Calculated properties

r2SCAN meta-GGA gives L-SbOF (No. 62) a volume per atom of 17 Å³/atom. In the lab, it shows a volume of 16.62 Å³/atom (diffraction).
r²SCAN+D4 gives La(NH₂)I₂ (No. 63) a calculated direct band gap of 3.37 eV.
TASK predicts that MgAs₂ (No. 98) has a calculated offset of the lowest direct gap above the band gap from the TASK meta-GGA of 0.00 eV.
B3LYP gives LiAl(CN2)2 (Pbcn) a calculated direct band gap of 5.30 eV, a density of 2.33 g cm⁻³ and an energy relative to the most stable decomposition products of 64 meV/atom.
AMSET without the carriers' screening of phonons (r²SCAN's bands fitted to HSE06's, with spin-orbit coupling) predicts that ordered Ge₀.₈Si₀.₂Te (No. 160) (temperature: 600, bands: hse06, carriers: electrons, doping: 19) has a polar optical phonon (POP) fraction of intrinsic electron scattering at 600 K of 73 %, a polar optical phonon scattering rate of electrons in the pure crystal at 600 K of 24.5 per ps, an electrical conductivity at an electron concentration of 10¹⁹ cm⁻³ and 600 K (AMSET) of 406 S/cm and an AMSET thermopower at n = 10¹⁹ cm⁻³ and T = 600 K of -304 uV/K.
r2SCAN meta-GGA predicts that the (001) face of CoCu₆Ga₃ (No. 123) has an E_vac − EF of 4.6 eV.
r²SCAN with spin-orbit coupling, by independent particles and with the shift to HSE06's gap, at 589 nm predicts that Bi₂Ti₂O₇ (No. 122) (gap: HSE06, wavelength: 589, thickness: 500) has a n(589 nm) with SOC (for ħω < direct Eg) of 2.68 and a birefringence at 589 nm (if below the direct band gap, with SOC) of 0.044.
r²SCAN+rVV10 gives Be3PoTe2 (Imm2) a density of 5.83 g cm⁻³, an energy relative to the most stable decomposition products of 2 meV/atom and a cohesive energy of the solid of 3.52 eV atom⁻¹.